At the r²SCAN level, Pd6P5S7 (P1) shows a formation energy from the elements of -0.46 eV/atom.
At the r²SCAN level, WB6O12 (R-3) shows a cell volume per atom of 14.1 A^3/atom.
According to r²SCAN, the neutral point defect V_{Zn} in BaLa2ZnO5 (I4/mcm) has a total magnetic moment change ΔM upon vacancy formation of 2 μB.
At the r²SCAN+rVV10 level, CsAg2I3 (Pnma) shows a K0 of 14 GPa.
At the r²SCAN level, the (100) surface plane of Cu5SiAsS7 (P21) shows an E_surf of 0.27 J m⁻².
According to r²SCAN, Zr2Ga3 (Fdd2) has a cell volume per atom of 17.9 A^3/atom. Experiment gives it a volume of 17.85 Å³/atom (diffraction).
At the r²SCAN level, tetragonal SrWO4 shows an ε∞ (r2SCAN) of 3.39.
At the LAK level, Sr21Zn41Si3P40 (P3) shows a calculated energy band gap of 0.47 eV.
According to r²SCAN+U+rVV10, the (211) surface of Cu2CdO4 (I41/a) has an E_surf of 1.55 J m⁻².
At the vdW-DF-cx level, the (010) surface plane of TaNb2WSe8 (Imm2) shows an E_surf of 0.23 J m⁻².
At the r²SCAN level, Zr3Te2 (I4/mmm) shows a formation energy from the elements of -0.84 eV/atom.
According to PBEsol, Zr2V2O (Fd-3m) has a total magnetic moment per atom of 0.00 μB per atom.
At the r²SCAN level, Ti7Ta5Pd16 (Pmmm) shows a formation energy from the elements of -0.54 eV/atom.
According to r²SCAN, CoAsS (P213) has a total magnetic moment per atom of 0.00 μB per atom.
At the r²SCAN level, Rb2PaTaO6 (Imma) shows a G of 62 GPa and an E-modulus of 156 GPa.
At the HSE06 level, Sr2C3 (C2/m) shows a calculated energy band gap of 1.63 eV.
According to r²SCAN, the (10-10) surface plane of Al3NbN4 (P63/mmc) has an E_surf of 2.16 J m⁻².
At the r²SCAN+U level, MnGaSbO6 (P42nm) shows a formation energy from the elements of -1.88 eV/atom.
At the HSE06 level, Al8C3N4 (R-3m) shows a total magnetic moment per atom of 0.00 μB per atom.
According to r²SCAN, Cs2LiAlCl6 (Fm-3m) has a formation energy from the elements of -2.09 eV/atom.
According to the study of adsorption in HSE06 (starting from r²SCAN's structures), the (100) surface plane of chalcopyrite BeGeP2 (slab: large) has an E_ads of CO (HSE06) of -0.98 eV.
According to r²SCAN, the (130) surface of CaSc4O6 (Cmcm) has a work function Φ of 2.54 eV.
According to r²SCAN, LiSc7Ta4WC9F6 (Cm) has a total magnetic moment per atom of 0.00 μB per atom.
At the HSE06 level, Cs6W2O9 (I4/m) shows a calculated energy band gap of 3.20 eV.
According to rev-vdW-DF2, YSnF7 (P21) has a mass per unit volume of 4.22 g/cm3 and a decomposition energy (negative if stable) of 8 meV/atom.
According to r²SCAN+rVV10, SrNb2Se4 (Pbcn) has a G of 31 GPa and an E-modulus of 82 GPa.
At the HSE06+D3 level, Cs2MgGeSe4 (I-42m) shows a calculated energy band gap of 3.00 eV.
According to r²SCAN, FeCr2S4 (C2/m) (remark: the magnetic order is undecided) has a largest atomic magnetic moment of 3.35 μB, a magnetisation μ0M of 0.20 T and an E(lowest non-FM order) − E(FM) of -66 meV per magnetic atom. As measured, FeCr2S4 (Fd-3m) has an ordered moment of 4.2 μB (powder, for Fe, neutron diffraction). As measured, FeCr2S4 (spinel, Fd-3m) has a saturation moment per atom of 0.227 μB.
According to r²SCAN, Li4BeO3 (Cccm) has a mass per unit volume of 2.19 g/cm3, a decomposition energy (negative if stable) of 65 meV/atom and a cohesive energy Ec of 4.50 eV/atom.
According to r²SCAN, Zr2AlN (Pmmn) has a total magnetic moment per atom of 0.00 μB per atom.
At the r²SCAN level, Na3CuNb2Sb2O12 (R-3) shows a total magnetic moment per atom of 0.00 μB per atom.
According to RPBE, the (001) surface plane of TiNb3Se2 (C2/m) (slab: large) has a RPBE adsorption energy of H of -0.18 eV.